r²SCAN+D3(BJ) run on Al2TaNbO8 (Pnc2, #30) finished: calculated largest energy gap near the Fermi level = 3.449 eV, calculated electronic gap between occupied and empty levels = 3.449 eV
GGA-PBEsol run on In2Hf2O7 (C2/m, #12) finished: cell volume per atom = 14.9 Å³/atom
DFT-LDA run on SnSi2CGe2 (Imm2), (100) surface, 7.5 Å film finished: avg. NN distance rNN = 2.065 Å, film thickness (nucleus to nucleus) = 6.408 Å, shortest nearest-neighbor distance = 1.768 Å
r²SCAN run on HfTiO4 (P2/c), (001) surface, 10.1 Å film finished: calculated Eg^dir = 2.627 eV
r²SCAN run on TlAlPAs (P3m1, #156) finished: unit cell dimension a = 4.106 Å, cell length c = 6.842 Å, crystallographic density Dx = 5.606 g/cm³, avg. NN distance rNN = 2.494 Å, shortest nearest-neighbor distance = 2.452 Å
GGA-PBEsol run on B3 AlSb, neutral antimony antisite on the aluminum site, 32-atom supercell, Al-rich conditions finished: E_f = 1.93 eV
GGA-PBE run on HfZrO4 (010) surface (Pc, #7), 5.3-Å-thick slab finished: electron affinity = 3.27 eV
MS2 run on GeTiO3 (R-3, #148), nanosheet, 1L nanosheet finished: ionisation energy = 5.97 eV
MACE-MPA-0 (machine-learned potential) run on Ga3Sc2AlP6 (P31m, #157) finished: bulk modulus = 70 GPa
MACE-MPA-0 (machine-learned potential) run on Mn3Ni3AsP2 (P-6, #174) finished: formation enthalpy = -0.48 eV atom⁻¹
GGA-PBEsol run on Au2Ag7InSn2 (Amm2, #38) finished: cell volume per atom = 18.6 Å³/atom
optB88-vdW run on ZrO2 (P4_2/nmc, #137) finished: calculated energy band gap = 4.02 eV; vs measured: band gap = 5.8 eV (tetragonal)
DFT-LDA run on AuInSe2 (R3m, #160), nanosheet, 1L nanosheet finished: electronic density of states near the Fermi level (within about 0.2 eV) = 0.090 states/eV per atom
GGA-PBE run on rock-salt CsCl (Fm-3m), (001) surface, 10.4 Å film finished: calculated Eg^dir = 4.745 eV; vs measured: bulk CsCl (Pm-3m): band gap = 8.3 eV
PET-OMat-S+D3(BJ) (machine-learned potential) run on Ga4SeS3 (P3m1, #156), neutral sulfur vacancy (site 2 of 3), 32 atoms per supercell, pure elements as reference finished: E_f = 3.11 eV
GGA-PBE run on YScN2 (110) surface (P4/mmm, #123), 4.7-Å-thick slab finished: electron affinity = 2.43 eV
PET-MAD-S 1.6 (machine-learned potential) run on Mg2Cd2I5Cl3, sheet finished: formation enthalpy = -1.35 eV atom⁻¹
GGA-PBEsol run on BeZnSe2 (R3m), neutral Be-on-Zn antisite, 28-atom cell, from the pure elements finished: E_f = -0.38 eV
MACE-MPA-0+D3(BJ) (machine-learned potential) run on GeCr2SiTe6 (R3, #146), nanosheet, 4L finished: cleavage energy Ecl = 0.47 J/m2
GGA-PBEsol run on cubic perovskite BaZrO3, neutral hydrogen interstitial, 35 atoms per supercell, pure elements as reference finished: E_f = 2.02 eV
r²SCAN+D3(BJ) run on 2H-AlN, neutral nitrogen vacancy, (0001)-oriented, in-plane biaxial strain of +1%, supercell size 36 atoms finished: calculated largest energy gap near the Fermi level = 2.877 eV, calculated electronic gap between occupied and empty levels = 0.000 eV; vs measured: undoped AlN (adamantine, P63mc): band gap = 6.2 eV (300 K)
GGA-PBEsol run on 3R-LaCuO2, nickel substituting for copper, 1 in every 8 substituted finished: calculated largest energy gap near the Fermi level = 1.473 eV, calculated electronic gap between occupied and empty levels = 0.000 eV
GGA-PBEsol run on In2AsSb (010) surface (Cm, #8), 5.7-Å-thick slab finished: WF = 4.42 eV
GGA-PBEsol run on MgZnO2 (P3m1), (11-20) surface, 6.5 Å film finished: electron affinity = 3.56 eV
PBE0 run on LiGaSSe (P3m1, #156) finished: calculated energy band gap = 2.38 eV
SevenNet-0 (machine-learned potential) run on YOI, N substituting for O in a sheet, 1 in 8 finished: energy of substitution = 4.18 eV
SevenNet-0 (machine-learned potential) run on Zr5CN4 (R-3m, #166), neutral carbon self-interstitial, 30 atoms per supercell, pure elements as reference (remark: doubtful) finished: E_f = 2.23 eV
GGA-PBEsol run on InGaSb2 (010) surface (Cm, #8), 8.6-Å-thick slab finished: specific surface energy = 0.46 J/m2
GGA-PBEsol run on ilmenite-type LiTaO3 (R-3), neutral Li vacancy, 40-atom cell finished: net spin magnetic moment per cell = 0.999 μB, largest local spin magnetic moment μ_spin = 0.063 μB
GGA-PBE run on Ge2SiN4 (010) surface (P2_1/m, #11), 7.6-Å-thick slab finished: electron affinity = 4.93 eV
GGA-PBEsol run on Pd2GeSi (100) surface (Pmn2_1, #31), 6.9-Å-thick slab finished: electronic density of states near the Fermi level (within about 0.2 eV) = 0.374 states/eV per atom
GGA-PBEsol run on B3Al2As5 (100) surface (C2, #5), 8.2-Å-thick slab finished: electron affinity = 3.73 eV